Calculations on CuCrTiS4 (Imma) (biaxial ε∥ = -0.5%, (100) plane) with DFT (LDA) yield a density of states N(E) averaged over approximately EF ± 0.4 eV of 0.330 states/eV per atom, a spin polarization around the Fermi energy of 36.67 % and a maximum local spin moment of 3.040 μ_B.

With PBE+D3(BJ), we obtain for hafnium ditelluride (P-3m1) an average volume per atom of 28.6 Å^3/atom.

Calculations on VPtTe4 (P2/m) (+2% biaxial (001) strain at constant perpendicular cell length) with PBE+D3(BJ) yield a density of states N(E) averaged over approximately EF ± 0.2 eV of 0.639 states/eV per atom, a spin polarization around the Fermi energy of 50.08 %, a maximum local spin moment of 1.574 μ_B, a strain energy Es of 6.350 meV per atom and an average in-plane stress (σxx + σyy)/2 (tensile > 0) of 2.034 GPa.

Calculations on Ti3Cu (Pm-3n) with DFT-PBEsol yield an incompressibility of 134 GPa.

With GW (G0W0 from PBE), we obtain for ordered Sr0.5Ca0.5O (P-6m2) a calculated band gap of 4.86 eV.

Calculations on ordered Nb0.75Ta0.25Co3 (R-3m) with SevenNet-0 (machine-learned potential) yield an average volume per atom of 12.1 Å^3/atom.

Calculations on HfTiGe2 (Cmmm) with DFT-PBEsol yield a density of states N(E) averaged over approximately EF ± 0.2 eV of 0.473 states/eV per atom.

With rigid-ion Morse (force field), we obtain for Ba4SrO5 (I4/mmm) a lowest optical phonon frequency at Γ (imaginary shown as negative) of 39.86 cm^-1.

Calculations on δ′-LiAl3 (Pm-3m) (+1.5% uniaxial strain along [111], other dimensions held) with DFT-PBEsol yield a density of states N(E) averaged over approximately EF ± 0.2 eV of 0.319 states/eV per atom, a ⟨vF⟩ of 11.87 10⁵ m/s, a strain energy Es of 1.197 meV per atom and a uniaxial stress (tension positive) of 1.696 GPa.

With DFT-PBEsol, we obtain for FeCo2Ni (P4/mmm) (biaxial ε∥ = +1%, (100) plane) a net spin moment of 1.59 Bohr magnetons per atom.

Calculations on CsCl-type LaZn (Pm-3m) with DFT-PBE yield an average volume per atom of 26.7 Å^3/atom. When it is measured, the volume is 26.37 Å³/atom (diffraction).

Calculations on LaPd2Ge2 (I4/mmm) (at a pressure of 4 GPa) with DFT (LDA) yield a density of states N(E) averaged over approximately EF ± 0.2 eV of 0.565 states/eV per atom.

Calculations on BiSbTe3 (P2/m) (+2% uniaxial strain along [010]) with PBE+D3 yield a calculated direct gap Eg,dir of 0.180 eV.

With DFT-r2SCAN, we obtain for ZrPbSi2Ge4 (Pm) (remark: doubtful: it includes the strain energy of another functional's geometry) a formation energy from the elements of 0.09 eV atom⁻¹.

With DFT-PBEsol, we obtain for BAlNSb (R3m) (at 4 GPa) an average volume per atom of 13.1 Å^3/atom.

Calculations on ZrSn3S8 (R-3m) (biaxial ε∥ = +0.75%, (0001) plane) with DFT-PBE yield a strain energy Es of 0.716 meV per atom and an average in-plane stress (σxx + σyy)/2 (tensile > 0) of 0.614 GPa.